[MACE-MPA-0 (machine-learned potential)] Pt6NiPdSi8 (Pm): Voigt–Reuss–Hill shear modulus = 67.38 GPa, VRH Young's modulus = 179.7 GPa, maximum zone-centre phonon frequency ω_max of the modelled cell = 395.5 1/cm, enthalpy of mixing ΔH_mix from the Pmc21 end members Pt3NiSi4 and Pt3PdSi4 = 1.770 meV per atom, Poisson's ratio (Voigt–Reuss–Hill average) = 0.334, vL (polycrystal) = 4.964 km/s
[PBE] AgCuIn2S4 (I-4, no. 82), neutral In vacancy defect (v_In) (site 1 of 2), 32 atoms/cell: calculated largest Eg near the Fermi energy = 0.367 eV, calculated E_gap (HOMO-LUMO) = 0.000 eV
[MACE-MPA-0 (machine-learned potential)] GaAl5P2As4 (Cm, no. 8), neutral Al vacancy defect (v_Al) (site 2 of 3), 36-atom cell, μi = μi(pure element): formation energy E_f = 3.3 eV
[r2SCAN] YPb2TaO6 (Amm2, no. 38), (010) surface plane, 12.4 Å thin film: ionization potential = 6.0 eV
[PBE] zinc-blende InSb (F-43m), Hg substituting for In, 6.25% Hg: calculated E_gap (HOMO-LUMO) = 0.000 eV
[PBE] CaGa2GeTe (P63mc), (11-20) surface, 6.4 Å film: surface energy γ = 0.6 J m⁻²
[PBE+D3(BJ)] Janus SnSSe (P3m1), sheet, 3 layers: energy of cleavage = 0.4 J m⁻²
[PBE] InAl2AsBi2 (Cm, no. 8): mean atomic volume = 32 A^3/atom
[LDA+U] SrPbHfTiO6 (Pmmm, no. 47): hole effective mass mh* harmonically averaged over directions = 0.481 m_0, maximum zone-centre phonon frequency ω_max of the modelled cell = 838.2 1/cm
[PBE] anti-ThCr2Si2-type La2BiO2, (100) surface plane, 8.2 Å thin film: density of electronic states g(E) within roughly 0.2 eV on either side of the Fermi level = 0.312 states/eV per atom
[LAK] Al8P3As5 (R3m, no. 160): calculated largest Eg near the Fermi energy = 2.005 eV, calculated E_gap (HOMO-LUMO) = 2.005 eV
[r2SCAN] TiW4Ru5 (P4/mmm, no. 123), Ta on the W site (Ta_W) (site 1 of 2), 12.5% Ta doping: density of electronic states g(E) within roughly 0.4 eV on either side of the Fermi level = 0.837 states/eV per atom
[LDA] rock-salt titanium mononitride (Fm-3m, no. 225), W on the Ti site (W_Ti), 1 in every 16 substituted: density of electronic states g(E) within roughly 0.4 eV on either side of the Fermi level = 0.391 states/eV per atom
[PBE] MgCdZn4O6 (P1, no. 1), N on the O site (N_O) (site 2 of 6), 1 in every 12 substituted (remark: doubtful: the moment doesn't fit the electron count, so bands are partly filled on this k-mesh): total spin moment per cell = 0.878 Bohr magnetons, highest spin moment of any atom = 0.272 Bohr magnetons
[PBE0@PBE] ZrSiC2 (P3m1, no. 156), (11-20) surface plane, 6.6 Å thin film: EA = 3.0 eV
[LDA] MnRhP4 (P2/m, no. 10), neutral P-on-Mn antisite defect (P_Mn), 24 atoms/cell: density of electronic states g(E) within roughly 0.4 eV on either side of the Fermi level = 0.281 states/eV per atom
[PBEsol] zinc-blende SiGe (F-43m), (110) surface, 5.9 Å film, hydrogen-capped: distance between the slab's top and bottom atomic planes, not counting H = 3.863 Å, minimum pair distance r_min (H atoms omitted) = 2.383 Å
[PET-OMat-S (machine-learned potential)] ZnBi (Pbca, no. 61): mean atomic volume = 28 A^3/atom [measured: ZnBi (P63mc): volume 33.44 Å³/atom (diffraction)]
[r2SCAN] Zr2CN (P4/mmm), O substituting for C, 1 in 8 (remark: doubtful): energy of substitution = -3.5 eV
[AM05] In2GaAl2N5 (Imm2) (remark: doubtful: it includes the strain energy of another functional's geometry): E_f = -0.6 eV atom⁻¹
[PBEsol] CoNiGeSi (Pmc2_1, no. 26): E_f = -0.5 eV atom⁻¹
[r2SCAN] Ba2ZnMoO6 (Fm-3m), (110) surface, 8.7 Å film: calculated VBM–CBM gap = 1.9 eV
[PBEsol] HfPbSi4N8 (P1, no. 1): average electron effective mass = 0.43 m_0
[PBE] Cd2SeTe (P3m1), (11-20) surface, 9.1 Å film: surface energy γ = 0.2 J m⁻²
[MACE-MPA-0+D3(BJ) (machine-learned potential)] Mg2ZnCd5O8 (Pm): bulk modulus = 104 GPa
[r2SCAN] RuNi2Si6 (Immm), (001) surface, 17.5 Å film: calculated VBM–CBM gap = 0.0 eV
[PBE] TaW (Cmmm, no. 65), (010) surface plane, 9.2 Å thin film: surface energy γ = 2.7 J m⁻²
[PBEsol] TiTaSi2 (P-6m2, no. 187), (11-20) surface plane, 4.4 Å thin film: WF = 3.6 eV
[optB88-vdW] TaMoSSe3 (P3m1), neutral Se vacancy (site 2 of 3), 24-atom cell, from the pure elements (remark: doubtful: it includes the strain energy of another functional's geometry): formation energy E_f = 2.3 eV
[PBEsol] CdHgSeTe (P3m1, no. 156), (11-20) surface plane, 8.9 Å thin film: ionization potential = 5.4 eV
[PBEsol] Cr2C (dichromium carbide) (P-3m1, no. 164), (10-10) surface plane, 4.9 Å thin film (remark: doubtful): mean distance to the closest neighbouring atom = 1.917 Å, distance between the top and bottom atomic planes of the slab = 3.315 Å, minimum nearest-neighbour distance = 1.886 Å
[PBE] MgSn2O3 (P2_1/m, no. 11), (010) surface plane, 4.0 Å thin film: mean distance to the closest neighbouring atom = 2.084 Å, distance between the top and bottom atomic planes of the slab = 2.378 Å, minimum nearest-neighbour distance = 2.037 Å